Task: estimate the r2SCAN result for Na3As-type Na3Sb.
Answer: lattice parameter a 5.330 Å and lattice constant c 9.480 Å
In the lab, Na3Sb (P63/mmc) shows a = 5.37 Å (hP8).

Task: estimate the HSE06+D3 result for Heusler Co2FeGe (space group Fm-3m).
Answer: lattice parameter a 5.648 Å
Measurements on it find a = 5.743 Å.

Q: What does revPBE+D3 give for Re2C (space group P6_3/mmc)?
A: The lattice parameter a is 2.830 Å and the lattice constant c is 9.829 Å.
As measured, it has a = 2.842, c = 9.858 Å (powder XRD).

Task: estimate the HSEsol result for Cu2Sb (space group P4/nmm).
Answer: lattice parameter a 3.951 Å and lattice constant c 6.089 Å
In the lab, Cu2Sb (P4/nmm) shows a = 3.99, c = 6.09 Å (Cu2Sb type).